First-principles data

Calculations on TiGeC2 (P63mc) (on the lattice of TiSiC2) with PBEsol yield a mean nearest-neighbour distance of 1.946 angstrom and an average of the 4 shortest interatomic distances from the Ge site of 1.944 angstrom.
With PET-OMat-S (machine-learned potential), we obtain for Mn2AgZn (P4/mmm, #123) (remark: not the ground state) a G_H of 40.90 GPa, a Young's modulus (Voigt–Reuss–Hill average) of 105.8 GPa, a c11 of 132.6 GPa, a c12 of 45.62 GPa, a c13 of 75.43 GPa and a c33 of 113.1 GPa.
With HSE06, we obtain for AuCuO (Cmme, #67) (at 6 gigapascals) a calculated E_gap of 0.92 eV.
Calculations on MgAg (R-3m) with PBE yield a density of states within about 0.2 eV of the Fermi energy of 0.320 states/eV per atom and a Fermi velocity averaged over the Fermi surface of 11.28 10⁵ m/s.
Calculations on ordered InP0.25As0.75 (P-43m, #215) ([111] axis strained uniaxially by +1.6%) with GFN1-xTB (tight binding) yield a V/N of 27.8 Å3/atom.
Calculations on NaMnH3 (Pm-3m, #221) (+1.5% (111) biaxial strain) with MS2 (remark: not the ground state) yield a magnetization M of 0.00 Bohr magnetons per atom.
With PBEsol, we obtain for iron(III) niobate (Cmmm, #65) (ferromagnetic configuration) a V/N of 11.0 Å3/atom. As measured, FeNbO4 (P2/c) has a volume of 10.82 Å³/atom (diffraction).
Calculations on Na2Pb6BiSbO12 (R-3, #148) with PBE yield a m_e* of 2.49 m0.
Calculations on Ba2NbSnO6 (P4/mmm, #123) with LAK (remark: doubtful) yield a density of states within about 0.2 eV of the Fermi energy of 0.191 states/eV per atom.
With Tersoff (force field), we obtain for ordered Ge0.125Si0.875 (P-43m, #215) (-0.75% (001) biaxial strain) an energy relative to the unstrained structure of 1.130 meV atom⁻¹ and a mean in-plane stress (negative in compression) of -1.138 GPa.
With MACE-MPA-0 (machine-learned potential), we obtain for LaNdB4C4 (P4/m, #83) a lowest q = 0 optical phonon frequency ν_opt (minus sign if imaginary) of 101.0 cm-1.
With CHGNet 0.3.0 (machine-learned potential), we obtain for cubic perovskite PbSnO3 (Pm-3m) a longitudinal sound velocity v_l (polycrystalline) of 4.881 km s⁻¹, a polycrystalline shear wave velocity of 2.507 km s⁻¹ and a Debye temperature from elastic constants of 346.4 K.
With PBE, we obtain for RbNbF3 (Pm-3m, #221) ([110] axis strained uniaxially by +2.4%) a V/N of 16.5 Å3/atom.
With MACE-MPA-0 (machine-learned potential), we obtain for ordered Cd0.25Zn0.75O (Cm, #8) (+1% (100) biaxial strain) a V/N of 13.6 Å3/atom.
With PBE+D3, we obtain for LaZn2 (P6/mmm) (+2.25% shear strain between [1-100] and [0001]) a density of states within about 0.2 eV of the Fermi energy of 0.841 states/eV per atom, a Fermi velocity averaged over the Fermi surface of 3.976 10⁵ m/s, an energy relative to the unstrained structure of 0.667 meV atom⁻¹ and a shear stress component of 0.448 GPa.
Calculations on PbP (Fm-3m) (at 4 GPa) with WC yield a bulk modulus K of 85 GPa.
With SevenNet-l3i5 (machine-learned potential), we obtain for rhombohedral bismuth ferrite (R3c, #161) (remark: not the ground state) a V/N of 12.9 Å3/atom. When BiFeO3 (R3c) is measured, the volume is 12.47 Å³/atom (295 K, diffraction).
Calculations on NiAg2Zn (P4/mmm, #123) with MACE-MPA-0 (machine-learned potential) yield a formation energy from the elements of 0.04 eV per atom.
Calculations on MnRh6Co (P-6m2, #187) (under uniaxial strain of -3.6% in the [1-100] direction, other dimensions fixed) with MACE-MPA-0 (machine-learned potential) yield an energy relative to the unstrained structure of 24.79 meV atom⁻¹ and a σ (uniaxial, tension positive) of -17.19 GPa.
Calculations on FeCoPd (P3m1, #156) ([0001] axis strained uniaxially by -2%) with PBEsol yield a strain averaged over the two transverse directions of 0.882 %.
Calculations on ordered In0.2Ga0.8Sb (Cm, #8) with r2SCAN yield a formation energy from the elements of -0.22 eV per atom.
With PBEsol, we obtain for LaPb3 (Pm-3m, #221) a density of states within about 0.4 eV of the Fermi energy of 0.588 states/eV per atom.
With PET-OMat-S (machine-learned potential), we obtain for Pt3Zn3Bi2 (Pmm2, #25) (remark: without LO-TO splitting) a highest Γ-point phonon frequency of 177 cm-1.
Calculations on YSc2InN4 (Pmm2, #25) (-2% (001) biaxial strain) with PBEsol yield a calculated minimum direct energy gap of 0.516 eV.